At the hybrid DFT (HSE06) level, W substituting for In in chalcopyrite CuInSe2 (space group I-42d) (1 in 10) shows a calculated max. energy gap near E$_F$ of 0.272 eV, a calculated highest occupied to lowest unoccupied eigenvalue gap of 0.000 eV, a total spin moment m$_s$ of the cell of 1.005 μB and a largest atomic spin magnetic moment of 0.838 μB. Measurements on undoped CuInSe2 (chalcopyrite, I-42d) find a band gap of 0.98 eV.
According to RS-DDH, MgZnSSe (space group #8) has a calculated max. energy gap near E$_F$ of 3.509 eV and a calculated highest occupied to lowest unoccupied eigenvalue gap of 3.509 eV.
At the DD-r2SCANH level, LiFeTi2O6 (space group R3) (remark: not the ground state) shows a calculated max. energy gap near E$_F$ of 3.618 eV, a calculated highest occupied to lowest unoccupied eigenvalue gap of 3.618 eV and a largest atomic spin magnetic moment of 4.147 μB.
According to HSE06+D3(BJ), Ga$_6$Se$_5$S (space group #156) has a calculated max. energy gap near E$_F$ of 1.761 eV and a calculated highest occupied to lowest unoccupied eigenvalue gap of 1.761 eV.
At the LDA+U level, N substituting for O (site 2 of 2) in CuAsO4 (space group C2/c) (12.5% N) shows a calculated max. energy gap near E$_F$ of 2.115 eV and a calculated highest occupied to lowest unoccupied eigenvalue gap of 0.476 eV.
At the DFT (LDA) level, SiGe (space group #51) shows a calculated max. energy gap near E$_F$ of 0.246 eV and a calculated highest occupied to lowest unoccupied eigenvalue gap of 0.246 eV. As measured, Si0.5Ge0.5 (alloy, amorphous) has an optical gap of 1.45 eV (film, hydrogenated a-Si,Ge:H, about 50 at.% Ge, glow discharge, Tauc plot).
At the MS-PBEl level, Bi substituting for Sc in SrSc2O4 (space group Cmcm) (1 in 12) shows a calculated max. energy gap near E$_F$ of 2.460 eV and a calculated highest occupied to lowest unoccupied eigenvalue gap of 2.460 eV.
According to evGW0@r2SCAN, a Ge$_{Si}$ center in TaIrSi (space group #216) (site fraction 1/16) has a calculated max. energy gap near E$_F$ of 1.273 eV and a calculated highest occupied to lowest unoccupied eigenvalue gap of 1.273 eV.
According to r2SCAN0, a Ge$_{P}$ center in Al$_4$PAs$_3$ (space group #115) (site fraction 1/4) has a calculated max. energy gap near E$_F$ of 1.532 eV, a calculated highest occupied to lowest unoccupied eigenvalue gap of 0.000 eV and a largest atomic spin magnetic moment of 0.253 μB.
According to hybrid DFT (HSE06), a Cl$_{Te}$ center in B3 BeTe (site fraction 1/27) has a calculated max. energy gap near E$_F$ of 2.526 eV and a calculated highest occupied to lowest unoccupied eigenvalue gap of 0.000 eV. Experimentally, undoped BeTe (zinc blende, F-43m) has a band gap of 2.8 eV (300 K, indirect, optical reflection).
At the r2SCAN+rVV10 level, In$_6$Ga$_2$Se$_7$S (space group #156) shows a calculated max. energy gap near E$_F$ of 0.780 eV and a calculated highest occupied to lowest unoccupied eigenvalue gap of 0.780 eV.
At the hybrid DFT (HSE06) level, a Ga$_{Hg}$ center (site 2 of 2) in CdHgZnSe$_3$ (space group #1) (site fraction 1/4) shows a calculated max. energy gap near E$_F$ of 0.818 eV and a calculated highest occupied to lowest unoccupied eigenvalue gap of 0.000 eV.
According to DFT (r2SCAN), a V$_{Se}$[0] center (site 3 of 3) in HgZn$_5$Se$_3$Te$_3$ (space group #156) (36-atom host supercell) has a calculated max. energy gap near E$_F$ of 0.508 eV and a calculated highest occupied to lowest unoccupied eigenvalue gap of 0.508 eV.
At the PBE0 level, a Ti$_{Ga}$ center in wurtz-stannite AgCd$_2$GaS$_4$ (site fraction 1/4) shows a calculated max. energy gap near E$_F$ of 2.242 eV, a calculated highest occupied to lowest unoccupied eigenvalue gap of 2.242 eV, a total spin moment m$_s$ of the cell of 1 μB and a largest atomic spin magnetic moment of 0.833 μB. Experiment gives undoped AgCd2GaS4 (Pmn21) a band gap of 2.15 eV (300 K).
According to revPBE0, an As$_{P}$[0] center (site 2 of 3) in InGa$_6$P$_3$As$_4$ (space group #160) (42-atom host supercell) has a calculated max. energy gap near E$_F$ of 2.145 eV and a calculated highest occupied to lowest unoccupied eigenvalue gap of 2.145 eV.
According to rev-vdW-DF2, Hf$_2$SnGeO$_8$ (space group #10) has a calculated max. energy gap near E$_F$ of 2.018 eV and a calculated highest occupied to lowest unoccupied eigenvalue gap of 2.018 eV.
At the hybrid DFT (HSE06) level, a Ni$_{Si}$ center (site 2 of 2) in 4H-SiC (site fraction 1/16) shows a calculated max. energy gap near E$_F$ of 0.516 eV and a calculated highest occupied to lowest unoccupied eigenvalue gap of 0.000 eV. In the lab, undoped SiC (4H, P63mc) shows a band gap of 3.23 eV (approximate).
At the HSEsol level, a Sc$_{Ti}$ center in MgLu$_2$TiO$_6$ (space group #14) (site fraction 1/4) shows a calculated max. energy gap near E$_F$ of 4.567 eV, a calculated highest occupied to lowest unoccupied eigenvalue gap of 0.433 eV, a total spin moment m$_s$ of the cell of 1 μB and a largest atomic spin magnetic moment of 0.266 μB.
According to r2SCAN50, Cs$_2$CaF$_4$ (space group #139) has a calculated max. energy gap near E$_F$ of 11.75 eV and a calculated highest occupied to lowest unoccupied eigenvalue gap of 11.75 eV.
According to hybrid DFT (HSE06), a V$_{N}$[0] center (next to 3 Ca and 3 Sn) in Ca$_4$Sn$_3$GeN$_8$ (space group #166) (32-atom host supercell) (remark: doubtful: the moment doesn't fit the electron count, so bands are partly filled on this k-mesh) has a calculated max. energy gap near E$_F$ of 0.855 eV, a calculated highest occupied to lowest unoccupied eigenvalue gap of 0.000 eV, a total spin moment m$_s$ of the cell of 0.500 μB and a largest atomic spin magnetic moment of 0.059 μB.
According to DFT (r2SCAN), Ga$_8$P$_3$As$_3$Sb$_2$ (space group #38) has a calculated max. energy gap near E$_F$ of 0.689 eV and a calculated highest occupied to lowest unoccupied eigenvalue gap of 0.689 eV.
At the DFT (LDA) level, Te substituting for S in LiTlSSe (space group C2) (1 in 10) shows a calculated max. energy gap near E$_F$ of 0.784 eV and a calculated highest occupied to lowest unoccupied eigenvalue gap of 0.784 eV.
According to DFT-PBEsol, Hf substituting for La in Ba2LaTaO6 (space group R-3) (1 in 4) has a calculated max. energy gap near E$_F$ of 3.215 eV and a calculated highest occupied to lowest unoccupied eigenvalue gap of 0.000 eV.
At the DD-r2SCANH level, MgCd$_6$ZnSe$_8$ (space group #111) shows a calculated max. energy gap near E$_F$ of 2.234 eV and a calculated highest occupied to lowest unoccupied eigenvalue gap of 2.234 eV.